Simulation summary

| Crystal | Symmetry | Functional | Superconducting temperature by isotropic Eliashberg theory [K] | lab value |
|---|---|---|---|---|
| LaBN | Cmcm | isotropic Eliashberg theory in PBEsol | 5.4 | - |
| ScPtCu$_4$ | F-43m | isotropic Eliashberg theory in PBEsol | 0.1 | - |
| LiNb$_2$Se$_4$ | R-3m | isotropic Eliashberg theory in PBEsol | 2.5 | - |
| Zr$_3$InH | Pm-3m | isotropic Eliashberg theory in PBEsol | 2.8 | - |
| BaPdP | P2$_1$3 | isotropic Eliashberg theory in PBEsol | 0.0 | - |
| ThAsS | P4/nmm | isotropic Eliashberg theory in PBEsol | 0.0 | - |
| CuTlGa$_3$ | P4/nmm | isotropic Eliashberg theory in r²SCAN | 4.5 | - |
| tetragonal SnP | - | isotropic Eliashberg theory in PBEsol | 0.0 | SnP (Fm-3m): superconducting temperature = 2.8 K |
| NaGaSi | P4/nmm | isotropic Eliashberg theory in PBEsol | 0.3 | - |
| Ti$_2$Ta$_2$Cu$_3$ | P6/mmm | isotropic Eliashberg theory in PBEsol | 2.7 | - |
| ThBiSb | I4/mmm | isotropic Eliashberg theory in PBEsol | 0.0 | - |
| Li$_4$Pb$_7$ | Immm | isotropic Eliashberg theory in PBEsol | 1.9 | - |
| Sc$_2$Zr$_2$MoTc$_7$ | R3m | isotropic Eliashberg theory in r²SCAN | 13.9 | - |
| RhPb$_2$ | I4/mcm | isotropic Eliashberg theory in PBEsol | 0.8 | superconducting temperature = 2.66 K (C16) |
| BaZn | Pm-3m | isotropic Eliashberg theory in PBEsol | 0.9 | - |
| TiMo | Cmmm | isotropic Eliashberg theory in PBEsol | 6.5 | Ti0.5Mo0.5 (alloy, β, Im-3m): superconducting temperature = 1.8 K (polycrystal, quenched from 1100 °C, magnetic) |
| ReB$_3$ | P-6m2 | isotropic Eliashberg theory in PBEsol | 0.0 | - |
| Mg3Pt2Be3 | R-3m | isotropic Eliashberg theory in PBEsol | 4.8 | - |
| hexagonal TiB$_2$ | - | isotropic Eliashberg theory in PBEsol | 0.0 | - |
| Li2ZnB2 | R-3m, no. 166 | isotropic Eliashberg theory in PBEsol | 9.5 | - |
| Sr$_3$ReN$_4$ | Fmm2 | isotropic Eliashberg theory in PBEsol | 3.4 | - |
| BaCu$_2$ | P6/mmm | isotropic Eliashberg theory in PBEsol | 0.0 | - |
| Re2TcSi2 | I4/mmm | isotropic Eliashberg theory in r²SCAN | 0.2 | - |
| WOsBe | Ima2 | isotropic Eliashberg theory in PBEsol | 2.0 | - |
| InTe-II | - | isotropic Eliashberg theory in PBEsol | 1.7 | superconducting temperature = 2.2 K (B1) |
| BaIrSi | P2$_1$3 | isotropic Eliashberg theory in PBEsol | 6.6 | - |
| L21 LaCu$_2$In | - | isotropic Eliashberg theory in PBEsol | 0.6 | - |
| BaIn | Cmcm | isotropic Eliashberg theory in PBEsol | 0.0 | - |
| MgTlBiH | P4/nmm | isotropic Eliashberg theory in PBEsol | 3.0 | - |
| Li$_5$InB$_4$ | P2/m | isotropic Eliashberg theory in PBEsol | 1.5 | - |
| Zr2AuIn | I4/mmm | isotropic Eliashberg theory in PBEsol | 1.6 | - |
| TiTc | Pm-3m | isotropic Eliashberg theory in PBEsol | 0.5 | - |